According to evGW@r²SCAN, SrSi2-type BaSi$_2$ (+2.4% biaxial strain in the (001) plane, other dimensions held) (remark: doubtful) has a calculated smallest direct gap of 0.336 eV. Experiment gives BaSi2 (Pnma) a smallest direct gap of 1.39 eV (film, 500 nm, 295 K, direct absorption edge from photocurrent spectrum).
At the HSE06 level, Cd$_3$Hg$_2$S$_3$Te$_2$ (space group I$\bar{4}$m2, No. 119) shows a calculated smallest direct gap of 0.717 eV.
According to GW (G0W0@r²SCAN), C$_4$H$_8$N$_2$S$_2$ (space group C2/c, No. 15) has a calculated smallest direct gap of 6.339 eV.
According to PBEsol, F$_6$RbTa (space group R$\bar{3}$m, No. 166) has a calculated smallest direct gap of 6.349 eV.